| compound | space group | case | method | remark | computed energy band gap [eV] | observed |
|---|---|---|---|---|---|---|
| hexagonal TiNbMo2S8 | P-6m2 | constrained to the ZrNbMo2S8 lattice | HSE06+D3(BJ) | - | 0.00 | - |
| triclinic PtSnSe3 | P-1 | atomic ordering with P-1 symmetry | r²SCAN+rVV10 | doubtful: the gap is so narrow that the bands may be crossed or inverted | 0.09 | - |
| tetragonal PdNi3 | I4/mmm | - | GGA-PBEsol | - | 0.00 | - |
| hexagonal LuIrAl | P-62m | -3.6% (0001) biaxial strain | HSE12s+SOC | - | 0.00 | - |
| trigonal Cs2LiCoI6 | P-3m1 | - | HSE06 | - | 1.79 | - |
| Xe | Im-3m | +2.4% shear strain between [001] and [110] | DSH | - | 10.26 | unstrained Xe (solid): band gap = 9.3 eV (direct) |
| S | C2/c | at 4 GPa | HSE06+D3 | - | 2.95 | S (Fddd) at ambient pressure: band gap = 2.5 eV |
| Ba2NCl | R-3m | - | vdW-DF2 | - | 1.36 | - |
| rhombohedral YWN3 | R3c | - | r²SCAN | - | 1.85 | - |
| tetragonal BaLa5Se8 | I-4 | constrained to the BaLa5S8 lattice | HSE06 | - | 0.00 | - |
| orthorhombic Lu3ZrAs4 | Cmmm | - | HSE06 | - | 0.00 | - |
| orthorhombic Fe2Te | Cmcm | constrained to the Ni2Te lattice | r²SCAN+rVV10 | - | 0.00 | - |
| orthorhombic Fe3AlB4 | Pmmm | - | OFR2 | - | 0.00 | - |
| tetragonal MgWO4 | I4_1/a | - | HSE06 | - | 4.43 | MgWO4 (P2/c): optical gap = 4.17 eV (at an unstated temperature, by ultraviolet–visible spectroscopy, on a sample made by solid-state reaction) |
| monoclinic C4Se6 | P2_1/c | at p = 4 GPa | PBEsol+D3 | - | 0.96 | - |
| tetragonal Co5CuAl4 | P4/mmm | - | rVV10 | - | 0.00 | - |
| tetragonal Mn5Mo2 | I4/mmm | - | GGA-PBEsol | doubtful | 0.00 | - |
| WNi8 | I4/mmm | -1.2% uniaxial strain along [100] | HSE06 | - | 0.00 | - |
| monoclinic Ag3Pd5 | C2/m | C2/m chemical order, 46% hetero-pairs | HSE06 | - | 0.00 | - |
| cubic MgMnCoPt | F-43m | - | r²SCAN+rVV10 | - | 0.00 | - |
| cubic HfFe2Ge | Fm-3m | - | vdW-DF | doubtful: the gap is so narrow that the bands may be crossed or inverted | 0.08 | - |
| In2Ga4AlSb7 | R3m | +1.5% biaxial strain in the (11-20) plane | HSE06 | - | 0.23 | - |
| monoclinic MgAg2SiSSe3 | Cm | - | r²SCAN | - | 1.35 | - |
| LaAu2CdGa2 | P-3m1 | - | mBEEF | - | 0.00 | - |
| hexagonal Pt2Zn4InSi | P-6m2 | - | HSE06 | - | 0.00 | - |
| rhombohedral BaCdSeTe | R3m | - | LDA | - | 0.94 | - |
| triclinic C4H20B4Cl2N2O6 | P-1 | - | revM06 | - | 7.37 | - |
| triclinic ZnGa2S2TeSe | P1 | - | HSE06 | - | 2.50 | - |
| rhombohedral Ca4N2HCl | R-3m | constrained to the Sr4N2HCl lattice | evGW0@r²SCAN | - | 3.34 | - |
| monoclinic GaAl5P4As2 | Cm | - | GW (G₀W₀@PBE) | - | 2.32 | - |
| trigonal InMnVF6 | P312 | -3.6% axial strain in the [11-20] direction | r²SCAN | - | 0.93 | - |
| tetragonal MoNi2Si2 | I4/mmm | - | LDA | - | 0.00 | - |